Computed values

Within r2SCAN+rVV10, ZnAl2SnO6 [P21] is found to have a formation energy per atom of -2.53 eV per atom. Al3Au2Si5 [P2/c, monoclinic] was studied in r2SCAN, where its formation energy per atom equals -0.17 eV per atom. NiSe5Te [Immm, orthorhombic] was studied in r2SCAN+rVV10, where its formation energy per atom equals 0.02 eV per atom. Within r2SCAN+U, Ni3IrO5 [Cmcm] is found to have a formation energy per atom of -0.86 eV per atom. Within r2SCAN+rVV10, HfNb2O7 [P21/c, monoclinic] is found to have a formation energy per atom of -3.20 eV per atom. Within r2SCAN, Mo2N [Fd-3m, cubic] is found to have a formation energy per atom of -0.28 eV per atom. When Mo2N (I41/amd) is measured, the formation enthalpy is -81.89 kJ/mol (powder, 298 K, combustion calorimetry). CoGaB [P2/c] was studied in r2SCAN, where its formation energy per atom equals -0.14 eV per atom. Ca3InP4Ru [P4/nmm, tetragonal] was studied in r2SCAN, where its formation energy per atom equals -0.74 eV per atom. Fe2O3 [C2/m, monoclinic] was studied in r2SCAN+U, where its formation energy per atom equals -1.66 eV per atom. Measurements on Fe2O3 (hematite, R-3c) find a formation enthalpy of -196.5 kcal/mol (298 K). Within r2SCAN, CrMo2Ni3Si3 [Pnma, orthorhombic] is found to have a formation energy per atom of -0.48 eV per atom. Lu2Mn2O5 [P-3m1] was studied in r2SCAN+U, where its formation energy per atom equals -2.97 eV per atom. ScAlB2O6 [C2/c] was studied in r2SCAN, where its formation energy per atom equals -3.11 eV per atom. Within HSEsol, AgCl6Fr2In [Fm-3m, cubic] is found to have a formation energy per atom of -1.52 eV per atom. Ca4SnO5 [P21/c] was studied in r2SCAN, where its formation energy per atom equals -2.83 eV per atom. CoRu3 [P-3m1, trigonal] was studied in r2SCAN, where its formation energy per atom equals 0.08 eV per atom. Ti2Ni3Bi3 [C2/m] was studied in r2SCAN+rVV10, where its formation energy per atom equals -0.25 eV per atom. Within r2SCAN+U, Th2W2O7 [Fd-3m] is found to have a formation energy per atom of -2.96 eV per atom. Within r2SCAN, CoSi [P21/c] is found to have a formation energy per atom of -0.45 eV per atom. Experimentally, CoSi (FeSi type, P213) has a formation enthalpy of -24 kcal/mol. Within vdW-DF-cx, GeTe [R3m, rhombohedral] is found to have a formation energy per atom of 0.09 eV per atom. When GeTe (trigonal, R3m) is measured, the formation enthalpy is -48.5 kJ/mol, or -0.251 eV/atom (298 K). HgTe2Th [Fm-3m, cubic] was studied in r2SCAN+rVV10, where its formation energy per atom equals -0.90 eV per atom. Within r2SCAN, Ag2Cd5O8Sn [I4/mmm, tetragonal] is found to have a formation energy per atom of -1.02 eV per atom. Within r2SCAN+rVV10, BeSb2 [R-3m] is found to have a formation energy per atom of 0.50 eV per atom. Within r2SCAN+U, double perovskite Ca2FeO6Sb is found to have a formation energy per atom of -2.47 eV per atom. Within r2SCAN, GaGe6Zr [Pmma, orthorhombic] is found to have a formation energy per atom of -0.10 eV per atom.